α-Fe2O3 [R-3c, no. 167] by RPBE (remark: in its own antiferromagnetic order) -> magnetization M 0.00 Bohr magnetons per atom [experimental value: saturation moment per atom 0.002 μB (α (hematite), in a saturating field, along perpendicular to [111], weak ferromagnetic moment of canted antiferromagnet)]
trigonal SrCd2Sb2 (strontium cadmium antimonide) [P-3m1, no. 164], after r2SCAN+rVV10 structural relaxation by G0W0 from HSE06 -> calculated VBM–CBM gap 0.76 eV
delafossite CuInO2 [R-3m, no. 166] by LDA -> calculated VBM–CBM gap 0.54 eV
chalcopyrite AgFeSe2 [I-42d, no. 122], r2SCAN-optimized structure by r2SCANh -> calculated minimum direct energy gap 1.70 eV
ceria (CeO2) by HSE06+D3 -> ΔH_f -3.59 eV/atom [experimental value: formation enthalpy -1084 kJ/mol (298 K)]
trigonal Rb2ZrF6 (rubidium zirconium fluoride) [P-3m1, no. 164] by r2SCAN (remark: the highest polar mode's) -> zone-center TO phonon frequency 499 cm^-1
lacunar spinel GaV4Se8 [F-43m] by r2SCAN+D4 -> ΔH_f -0.93 eV/atom
cubic GaMo4S8 by rVV10 -> magnetization M 0.08 Bohr magnetons per atom
Co3Al2Si3O12 [Ia-3d] by HSE06 -> calculated VBM–CBM gap 5.04 eV
cubic GeTe [Fm-3m, no. 225] by PBEsol -> volume 25.8 Å³ per atom [experimental value: volume 26.81 Å³/atom (diffraction)]
alpha-BiB3O6 [C2, no. 5] by vdW-DF-cx -> volume 11.0 Å³ per atom [experimental value: volume 11.13 Å³/atom (diffraction)]
monoclinic Rb2Zn3(SeO3)4 [P2_1/c, no. 14] by r2SCAN0 -> volume 17.5 Å³ per atom [experimental value: volume 17.32 Å³/atom (293 K, diffraction)]
delafossite CoPdO2 [R-3m] by r2SCANh -> aggregate shear modulus 102 GPa, orientation-averaged Young's modulus 268 GPa, isotropic transverse contraction ratio 0.312, single-crystal elastic constant C11 364 GPa, single-crystal elastic constant C12 137 GPa, single-crystal elastic constant C13 138 GPa
α-Bi2O2(SeO3) [Aem2, no. 39] by PBEsol -> volume 15.9 Å³ per atom [experimental value: volume 15.91 Å³/atom (293 K, diffraction)]
tetragonal CeCoIn5 intermetallic [P4/mmm, no. 123] by optB88-vdW -> volume 23.2 Å³ per atom [experimental value: volume 22.80 Å³/atom (diffraction)]
zircon-type LuPO4 [I4_1/amd, no. 141] by rVV10 -> incompressibility 153 GPa [experimental value: bulk modulus 169.3 GPa (Hill average of elastic constants measured by Brillouin scattering)]